Calculated properties

dimanganese nitride (Mn2N) [P63/mmc, hexagonal], at 2 GPa | HISS | lowest optical phonon at the zone centre (negative if imaginary) 144.6 cm⁻¹
BiIn2LaTe6 [Cm] | rev-vdW-DF2 (remark: doubtful: it includes the strain energy of another functional's geometry) | formation energy -0.50 eV per atom
Ba2CdO3 [P-3m1, trigonal] | LAK | electron effective mass 0.41 electron masses
Cr3WSb8 [P422] | GGA-PBEsol | lowest optical phonon at the zone centre (negative if imaginary) 63.80 cm⁻¹
Ge2AsPSe2 [P-1, triclinic] | MACE-MPA-0+D3(BJ) (machine-learned potential) | shear modulus (Hill average) 13.67 GPa | Young's modulus (Hill average) 35.18 GPa | highest zone-centre vibration of the computed cell 292.1 cm⁻¹ | Poisson's ratio (Hill average) 0.286
In3AlAs2Sb2 [Pmm2, orthorhombic], uniaxially strained by +3% along [010], zero transverse strain | GAM | energy relative to the unstrained cell 6.394 meV/atom | uniaxial stress, positive in tension 2.078 GPa
SrMgAg2Zn2 [P-3m1, trigonal] | OFR2 | density of states within about 0.2 eV of the Fermi level 0.410 states/eV per atom
HfVGa [P4/nmm, tetragonal] | PET-OMat-S (machine-learned potential) | volume 17.0 Å³ per atom
Ir2Si [I4/mmm, tetragonal], in the unit cell of Pt2Si | MS-B86bl | density of states within about 0.2 eV of the Fermi level 0.833 states/eV per atom | mean Fermi velocity 6.533 10⁵ m/s
Y2HfIn2 [Immm] | r²SCAN | formation energy -0.35 eV per atom
CaFe2O3 [Immm, orthorhombic] | PBEsol+SOC | magnetic moment 1.33 μB per atom
PdAgC2 [P63/mmc, hexagonal] | r²SCAN | formation energy 1.69 eV per atom
β-molybdenum digermanide [I4/mmm, tetragonal] | GGA-PBEsol | volume 14.8 Å³ per atom; vs lab value: MoGe2 (Pnma): volume 15.65 Å³/atom (diffraction)
KSr2Nb3O10 [P4/mmm, tetragonal] | GGA-PBEsol | volume 14.5 Å³ per atom
Ta5Au [Cmmm, orthorhombic] | r²SCAN | volume 17.7 Å³ per atom
SrAlO3 [Pm-3m, cubic], +1.5% shear deformation between [110] and [001] | GGA-PBEsol | density of states within about 0.2 eV of the Fermi level 0.765 states/eV per atom | energy relative to the unstrained cell 0.475 meV/atom | shear stress 0.993 GPa